DFT results

1. orthorhombic Sc4InN5 (Immm, orthorhombic): DFT (PBEsol) formation energy -1.59 eV/atom
2. tetragonal Bi2O2Se (I4/mmm, tetragonal), +0.5% [100] uniaxial strain: PET-OMat-S (machine-learned potential) volume 19.1 Å³/atom; vs lab value: unstrained Bi2O2Se (I4/mmm): volume = 18.49 Å³/atom (diffraction)
3. monoclinic BiTeBr (P21/m, monoclinic): HSE06+D3 theoretical band gap 1.78 eV; vs lab value: BiTeBr (CdI2 type): band gap = 0.6 eV (approximate)
4. tetragonal VNb (P4/nmm, tetragonal): HSE06 hybrid DFT volume 15.5 Å³/atom